GGA-PBEsol gives Ca2PBr in R-3m a volume per atom of 26.2 Å³ per atom.
Tersoff (force field) predicts that SiC in P3m1 (uniaxial [11̄00] strain of -1%) has a volume per atom of 10.5 Å³ per atom. Experimentally, unstrained SiC (R3m) has a volume of 10.33 Å³/atom (diffraction).